With GGA-PBEsol, we obtain for Hf2Zr2C2SeS (P3m1, no. 156) (P3m1 order with 37% unlike pairs) a V/N of 15.2 A^3/atom. With r²SCAN, we obtain for TiNi2In (P4/mmm, no. 123) a V/N of 14.3 A^3/atom. Calculations on CoAgAu5 (R3m, no. 160) (no spin) with GGA-PBEsol yield a V/N of 16.0 A^3/atom. With r²SCAN, we obtain for HfCo2Ni2Ga3 (P-4m2) a V/N of 12.6 A^3/atom. With HSE06+D3(BJ), we obtain for Sr3In2O4Te2 (R-3m, no. 166) (at 6 GPa) (remark: doubtful: it relaxed to a cell whose proportions differ from the given one's by over 8%) a V/N of 17.9 A^3/atom. Calculations on Pd9NiSn2 (P4/mmm) with PET-OMat-S (machine-learned potential) yield a V/N of 15.7 A^3/atom. With HSE, we obtain for MgHg2STe2 (Cm, no. 8) (at 1.5 GPa) a V/N of 30.2 A^3/atom. Calculations on Bi2TeO6 (Cmce, no. 64) (+2% uniaxial strain along [010]) with GGA-PBEsol yield a V/N of 13.6 A^3/atom. Calculations on VBr3 (C2/m, no. 12) (spins alternating (100) planes) with rVV10 yield a V/N of 26.8 A^3/atom. With PET-OMat-S (machine-learned potential), we obtain for PtAl4Si (P4/mmm, no. 123) a V/N of 17.7 A^3/atom. With PET-OMat-S+D3(BJ) (machine-learned potential), we obtain for Ga3Al3As2Sb4 (P3m1, no. 156) (-1.6% biaxial strain in the (10-10) plane) a V/N of 26.5 A^3/atom. With MACE-MPA-0 (machine-learned potential), we obtain for wurtzite CdTe (P63mc) a V/N of 36.9 A^3/atom. Experiment gives CdTe (F-43m) a volume of 34.01 Å³/atom (diffraction).